Calculated properties

PET-OMAD-S (machine-learned potential) predicts that NbO2 (space group C2/m) (-4.5% uniaxial strain along [001]) (remark: doubtful: it relaxed to a cell whose proportions differ from the given one's by over 8%) has a mean atomic volume of 13 A^3/atom. In experiments on unstrained NbO2 (I41/a), the volume is 11.59 Å³/atom (diffraction).